Within r²SCAN, γ-cuprous bromide (at p = 1 GPa) is found to have an average volume per atom of 22 Å³/atom. When CuBr (F-43m) at ambient pressure is measured, the volume is 23.09 Å³/atom (diffraction).
NiAs-type IrSn ((0001)-plane biaxial strain: +0.8%) was studied in optB88-vdW, where its density of electronic states g(E) within roughly 0.2 eV on either side of the Fermi level equals 0.500 states/eV per atom, its mean Fermi speed equals 6.441 10⁵ m/s, its energy difference ΔE with respect to the unstrained lattice equals 1.703 meV per atom and its average in-plane stress (tensile positive) equals 1.469 GPa.
Within LDA, InAl2N3 (I-4m2) is found to have a computed energy gap of 2.0 eV.
Within rev-vdW-DF2, rock-salt strontium monotelluride is found to have an average volume per atom of 37 Å³/atom.